Q: What does r2SCAN give for Sr₂TaHfO₆ (space group P4/mmm) (under 5 GPa pressure)?
A: The unit-cell parameter a is 5.710 angstrom, the c lattice constant is 4.036 angstrom, the theoretical density is 7.957 g/cm^3, the avg. NN distance rNN is 2.173 angstrom and the average Hf-site bond length (6 nearest neighbors) is 2.035 angstrom.

Task: estimate the PBE result for Ba₂FeNbO₆ (space group P4/mmm) (remark: not the ground state; doubtful: it includes the strain energy of another functional's geometry).
Answer: E_f -2.52 eV per atom

Q: What does PBEsol give for ordered Sn₀.₅Si₀.₅C (space group P6₃mc)?
A: The E_f is 0.41 eV per atom.

Task: estimate the PET-OMAD-S+D3(BJ) (machine-learned potential) result for ordered Cd₀.₇₅Zn₀.₂₅Se (space group P2₁).
Answer: cell volume per atom 25.7 Å³ per atom

Task: estimate the PET-OMat-S (machine-learned potential) result for TiNbMo₂ (space group C2/m) (remark: without LO-TO splitting).
Answer: highest optical phonon frequency at Γ 247 cm⁻¹

Q: What does MACE-MPA-0 (machine-learned potential) give for Sr₂RuSnO₆ (space group P4/mmm)?
A: The polycrystalline shear modulus in the Voigt-Reuss-Hill approximation is 72.84 GPa, the E_VRH is 188.5 GPa, the single-crystal elastic constant C11 is 257.4 GPa, the single-crystal elastic constant C12 is 103.2 GPa, the single-crystal elastic constant C13 is 97.54 GPa and the single-crystal elastic constant C33 is 260.2 GPa.

Task: estimate the r2SCAN+rVV10 result for SrSnBr4 (space group P4/nmm) (at 4 GPa).
Answer: dilatation ΔV/V -12.23 %

Task: estimate the PBE result for VSiC₂ (space group Pm).
Answer: E_f 0.06 eV per atom

Q: What does HSE06@PBE give for ZnInGaTe₄ (space group C2) (+3% isotropic strain within the (001) plane)?
A: The calculated band gap is 1.33 eV.

Task: estimate the PET-OMat-S (machine-learned potential) result for KGdCr2O6 (space group P4/mmm) (-1.5% biaxial strain in the (001) plane).
Answer: cell volume per atom 11.2 Å³ per atom

Q: What does PBE give for ordered Ga₀.₅Al₁.₅S₃ (space group R3)?
A: The unit-cell parameter a is 6.107 angstrom, the c lattice constant is 16.54 angstrom, the theoretical density is 3.199 g/cm^3, the avg. NN distance rNN is 2.395 angstrom, the shortest center-to-vertex distance in the S coordination polyhedron is 2.386 angstrom and the maximum first-shell S–neighbour separation r_max is 2.579 angstrom.

Q: What does PBE give for MnCoPtNi (space group Pmmm)?
A: The DOS within ~0.2 eV of EF is 1.090 states/eV per atom, the mean carrier speed at the Fermi energy is 2.582 10⁵ m/s, the DOS spin polarization near EF is 32.93 % and the highest spin moment of any atom is 2.918 Bohr magnetons.

Q: What does r2SCAN give for Pb2FeNbO6 (space group P4/mmm) (-0.8% biaxial strain in the (001) plane)?
A: The unit-cell parameter a is 3.954 angstrom, the c lattice constant is 8.142 angstrom, the theoretical density is 8.596 g/cm^3, the avg. NN distance rNN is 2.114 angstrom, the shortest center-to-vertex distance in the Fe coordination polyhedron is 1.977 angstrom and the maximum first-shell Fe–neighbour separation r_max is 2.088 angstrom.
Experimentally, unstrained PbNb0.5Fe0.5O3 (alloy, rhombohedral perovskite, R3m) has a density of 8.47 g/cm³ (ceramic, 298 K, X-ray density, X-ray diffraction).

Task: estimate the optB88-vdW result for Rb₄RhAuC₄ (space group P3̄m1) (remark: doubtful).
Answer: harmonic average of the effective mass of holes over crystal directions 1.571 m0

Task: estimate the r2SCAN result for 4H-SiC (space group P63mc) (started as P63mc) (remark: doubtful: it includes the strain energy of another functional's geometry).
Answer: E_f -0.36 eV per atom
As measured, SiC (P63mc) has a formation enthalpy of -66.6 kJ/mol (4H).

Task: estimate the PBE result for Hf₂TiCN₂ (space group P3m1).
Answer: unit-cell parameter a 3.190 angstrom, c lattice constant 7.722 angstrom, theoretical density 10.86 g/cm^3, avg. NN distance rNN 2.217 angstrom, shortest center-to-vertex distance in the N coordination polyhedron 2.213 angstrom and maximum first-shell N–neighbour separation r_max 2.327 angstrom

Task: estimate the PBE result for a nanosheet of ReMoO₆ (with the lattice vectors of WMoO₆).
Answer: DOS within ~0.2 eV of EF 0.196 states/eV per atom

Task: estimate the PBEsol result for SrMg₂Al (space group P4/mmm).
Answer: lowest optical phonon frequency at Γ (imaginary shown as negative) 107.2 cm⁻¹

Task: estimate the MACE-MPA-0 (machine-learned potential) result for Sc₂CaSnO₆ (space group R3).
Answer: single-crystal elastic constant C44 68.17 GPa, νH 0.296, longitudinal wave speed cL in a polycrystal 7.300 km/s, aggregate shear-wave velocity VS 3.930 km/s and elastic Debye temperature θD 557.5 K

Q: What does r2SCAN give for Sr₂AlTaO₆ (space group P4/mmm) (with the lattice vectors of Sr₂ScTaO₆) (remark: doubtful)?
A: The harmonic average of the effective mass of holes over crystal directions is 1.418 m0.

Q: What does PBE give for SrAg4Sb2 (space group R-3m)?
A: The theoretical density is 7.544 g/cm^3, the avg. NN distance rNN is 2.913 angstrom, the unit-cell parameter a is 4.785 angstrom, the c lattice constant is 25.39 angstrom and the average Sb-site bond length (10 nearest neighbors) is 3.115 angstrom.
Experiment gives it a = 4.74, c = 25.029 Å (295 K, diffraction).

Q: What does HSE06@PBE give for ordered In₀.₅Ga₀.₅P (space group P3m1) (P3m1 chemical order, 25% hetero-pairs)?
A: The calculated band gap is 1.51 eV.
When In0.5Ga0.5P (phase not stated) is measured, the band gap is 1.83 eV (p-type layer in tandem cell).

Task: estimate the r2SCAN result for HfIn (space group Pm3̄m).
Answer: cell volume per atom 21.5 Å³ per atom

Task: estimate the PBEsol result for CuRh2O4 (space group Fd-3m) (+1% biaxial strain in the (001) plane, other dimensions held).
Answer: highest spin moment of any atom 0.213 Bohr magnetons and ⟨σ∥⟩ (tension positive) 3.580 GPa
Measurements on CuRh2O4 (I41/amd) find an ordered moment of 0.56 μB (for Cu, reduced by quantum fluctuations, at 4 K, by neutron diffraction, on a powder).